{"compound": "BaAgO2", "space_group": "P4/mmm", "method": "PBEsol+D3(BJ)", "atomic volume [Å^3/atom]": 15.8}
{"compound": "Mo2Si3C5", "space_group": "R3m", "system": "uniaxial strain ∥ [0001]: -1%", "method": "SevenNet-l3i5 (machine-learned potential)", "atomic volume [Å^3/atom]": 11.4}
{"compound": "CuAg2SnTe4", "space_group": "I-42m", "method": "r2SCAN", "atomic volume [Å^3/atom]": 30.9}
{"compound": "KAgAu2Se2", "space_group": "C2/m", "method": "r2SCAN", "atomic volume [Å^3/atom]": 28.8}
{"compound": "InAl3Sb4", "space_group": "P3m1", "system": "+3% biaxial strain in the (11-20) plane", "method": "LDA", "atomic volume [Å^3/atom]": 30.9}
{"compound": "MnP-type PdSn", "measured": "volume = 18.74 Å³/atom (diffraction)", "method": "rMS-RPBEl", "atomic volume [Å^3/atom]": 19.3}
{"compound": "Ti3Ir2CoAl3", "space_group": "P-62m", "method": "r2SCAN", "atomic volume [Å^3/atom]": 14.6}
{"compound": "SrMgMnPt2", "space_group": "I-4m2", "method": "HSE06", "remark": "not the ground state", "atomic volume [Å^3/atom]": 21.4}